Calculated properties

MgAl2S2Se2 in R-3m, -0.8% biaxial strain in the (0001) plane by PBE+D3(BJ) → calculated minimum direct energy gap 2.396 eV
CuScAsCl in R3m, lattice fixed to that of CuAlAsCl by DFT-LDA → near-Fermi-level density of states (DOS, window half-width ≈ 0.2 eV) 0.719 states/eV per atom
W3MoS8 in Pmm2, -0.8% biaxial strain in the (010) plane by PBE+D3(BJ) → calculated minimum direct energy gap 1.371 eV; vs measured: Mo0.25W0.75S2 (alloy, P63/mmc): band gap = 2.27 eV (1 layer, 300 K, scanning tunnelling spectroscopy)
Zr2TaNbN4 in P-6m2, -0.75% equibiaxial strain in (11-20) by PET-OMat-S (machine-learned potential) → strain energy per atom 2.326 meV atom⁻¹, mean in-plane normal stress in the tension-positive convention -4.401 GPa
VFe in Pm-3m by DFT (PBEsol) → Debye characteristic temperature from elastic data 421.1 K
Ge2SiN4 in Cc, -3% equibiaxial strain in (010) by SevenNet-0 (machine-learned potential) → strain energy per atom 25.95 meV atom⁻¹, mean in-plane normal stress in the tension-positive convention -13.16 GPa
AuAlO2 in R-3m by MACE-MPA-0 (machine-learned potential) → formation enthalpy -1.72 eV per atom
MgZn3O4 in Amm2, -2% [100] uniaxial strain by DFT (PBE) → me* 0.22 m0